DFT results

formula & symmetry & case & functional & result & expt. \\
\hline
hexagonal LaH$_{3}$O$_{3}$(0001) slab & - & thickness t = 3.8 Å & BLYP & electron affinity χ 0.9 eV & - \\
CdZn$_{4}$S$_{5}$(100) slab & Imm2, #44 & thickness t = 3.8 Å & HSE06 & calculated E$_{gap}$ 3.7 eV & CdZn4S5 (alloy, F-43m): band gap = 3.25 eV (film, 190 nm, optical absorption) \\